Calculated properties

| Crystal | Space group | Method | Mean atomic volume [Å³/atom] | experiment |
|---|---|---|---|---|
| Ni₂Ta | Cmmm | DFT-PBEsol | 12.7 | Ni2Ta (I4/mmm): volume = 13.23 Å³/atom (diffraction) |
| Tl2O6BrCl | R3m | DFT-PBEsol | 17.4 | - |